{"compound": "orthorhombic CsHgSe3Y", "space_group": "Cmcm, orthorhombic", "system": "neutral Se vacancy (VSe)", "method": "r²SCAN+rVV10", "change of the net moment by a vacancy [μB]": 0.00}
{"compound": "tetragonal Hf15Ir16La8Nb", "space_group": "P-4m2, tetragonal", "method": "r2SCAN meta-GGA", "density [g/cm³]": 12.93, "energy above competing phases [meV/atom]": 1, "cohesive energy [eV/atom]": 7.07, "states at Fermi level [per eV per atom]": 0.76}
{"compound": "orthorhombic SSb2Te2", "space_group": "Pnma, orthorhombic", "system": "(301)-oriented surface", "method": "r²SCAN+rVV10", "remark": "perhaps lowered by a distortion", "surface energy [J/m2]": 0.33}
{"compound": "CuAu-type In0.5Ga0.5As", "system": "(100)-oriented surface", "method": "r2SCAN meta-GGA", "surface energy [J/m2]": 0.62}
{"compound": "cubic MgSb31Sc32", "space_group": "Im-3m, cubic", "method": "r2SCAN meta-GGA", "largest atomic moment [μB]": 0.29, "magnetisation [T]": 0.08, "size of the spin polarisation at Fermi level [%]": 48, "lead of parallel spins over the best other order [meV per magnetic atom]": 9}
{"compound": "CuAlTeSe", "space_group": "Cc", "method": "r2SCAN meta-GGA", "volume [Å³/atom]": 24.4}
{"compound": "Zr3Sn2S8", "space_group": "C2/m", "system": "(100) surface", "method": "r2SCAN meta-GGA", "surface energy [J/m2]": 0.08}
{"compound": "orthorhombic NbTi", "space_group": "Cmmm, orthorhombic", "method": "r2SCAN meta-GGA", "largest atomic moment [μB]": 0.81, "magnetisation [T]": 0.37, "size of the spin polarisation at Fermi level [%]": 19, "lead of parallel spins over the best other order [meV per magnetic atom]": 7}
{"compound": "monoclinic ordered Mg0.8Zn0.2O", "space_group": "C2/m, monoclinic", "method": "HSE06 with spin-orbit coupling where it matters, at 300 K", "density-of-states mass of the electrons in HSE06 [mₑ]": 0.35}
{"compound": "tetragonal AlCa2IO3", "space_group": "P4/nmm, tetragonal", "system": "ion: Mn2+", "method": "a hybrid's calculation of manganese's light (HSE06 ΔSCF on r²SCAN+U's structure, scaled to measurement)", "energy of Mn²⁺'s emission [eV]": 1.899}
{"compound": "LaSeS5", "space_group": "P1", "method": "HSE06 hybrid DFT", "theoretical band gap [eV]": 1.18}
{"compound": "BaAl2Sb2O7", "space_group": "R32", "method": "r²SCAN+rVV10", "formation energy [eV/atom]": -2.58}
{"compound": "monoclinic Cu2HgS2Se2Sn", "space_group": "C2, monoclinic", "system": "neutral Cu vacancy (VCu)", "method": "r²SCAN+rVV10", "change of the net moment by a vacancy [μB]": 0.00}
{"compound": "Rb3KCdCl6", "space_group": "R-3c", "method": "HSE06 hybrid DFT", "theoretical band gap [eV]": 5.54}
{"compound": "rhombohedral SiTe", "space_group": "R3m, rhombohedral", "method": "r2SCAN meta-GGA", "density [g/cm³]": 5.11, "energy above competing phases [meV/atom]": 366, "cohesive energy [eV/atom]": 3.20}
{"compound": "orthorhombic CaO3Sn", "space_group": "Pnma, orthorhombic", "system": "(101)-oriented surface", "method": "r2SCAN meta-GGA", "surface energy [J/m2]": 1.44}
{"compound": "Ba8Cr7SbF40", "space_group": "P1", "method": "r²SCANh", "remark": "the magnetic order is undecided", "largest atomic moment [μB]": 2.38, "magnetisation [T]": 0.04, "lead of parallel spins over the best other order [meV per magnetic atom]": -2}
{"compound": "triclinic Dy6LaO36Pr17", "space_group": "P1, triclinic", "method": "r2SCAN meta-GGA", "volume [Å³/atom]": 17.1}
{"compound": "face-centered cubic Rh", "system": "(111)-oriented surface, slab: large", "method": "the study of adsorption in HSE06+D4 (starting from r²SCAN's structures)", "adsorption energy of CO by HSE06+D4 [eV]": -2.33}
{"compound": "orthorhombic BaKNbS4", "space_group": "Pnma, orthorhombic", "method": "HSE06 hybrid DFT", "theoretical band gap [eV]": 2.97}
{"compound": "trigonal CaSb4Te7", "space_group": "P-3m1, trigonal", "method": "HSE06 hybrid DFT", "theoretical least direct gap [eV]": 0.46, "theoretical band gap with spin-orbit coupling [eV]": 0.06}
{"compound": "ternesite (Ca5O12SSi2)", "method": "r2SCAN meta-GGA", "volume [Å³/atom]": 13.3, "experiment": "volume 13.44 Å³/atom (diffraction)"}
{"compound": "orthorhombic In4Rh2Zr5", "space_group": "Pbam, orthorhombic", "system": "(130)-oriented surface", "method": "r2SCAN meta-GGA", "surface energy [J/m2]": 1.55}
{"compound": "KCdGeAs2", "space_group": "P-1", "method": "r²SCAN+rVV10", "density [g/cm³]": 4.79, "energy above competing phases [meV/atom]": -23, "cohesive energy [eV/atom]": 2.88}
{"compound": "tetragonal BaN2Zr", "space_group": "P4/nmm, tetragonal", "method": "r²SCANh", "formation energy [eV/atom]": -1.54}
{"compound": "orthorhombic IrMnO4", "space_group": "Cmmm, orthorhombic", "method": "r²SCAN+rVV10", "largest atomic moment [μB]": 2.68, "magnetisation [T]": 0.41, "size of the spin polarisation at Fermi level [%]": 65, "lead of parallel spins over the best other order [meV per magnetic atom]": 10}
{"compound": "Ti4GeN3", "space_group": "P63/mmc", "method": "r2SCAN meta-GGA", "mean energy of a set of vacancies [eV]": 0.74}
{"compound": "quadruple perovskite Cu3O12Sn4Sr", "method": "HSE06 hybrid DFT", "theoretical band gap [eV]": 3.17}
{"compound": "orthorhombic O3SrZr", "space_group": "Pnma, orthorhombic", "system": "(010)-oriented surface", "method": "r2SCAN meta-GGA", "surface energy [J/m2]": 1.25}
{"compound": "1T-NbTe2", "system": "NSP calculation", "method": "r²SCAN+rVV10", "density [g/cm³]": 7.10, "cohesive energy [eV/atom]": 4.44, "states at Fermi level [per eV per atom]": 0.659, "experiment": "NbTe2 (hexagonal): density 7.6 g/cm³ (298 K)"}
{"compound": "Na2ZnI4", "space_group": "Pnma", "system": "neutral Zn vacancy, Zn-rich", "method": "r²SCAN+rVV10", "formation energy [eV]": 3.24}
{"compound": "ScRuGa3", "space_group": "Pm-3m", "method": "r2SCAN meta-GGA", "formation energy [eV/atom]": -0.61}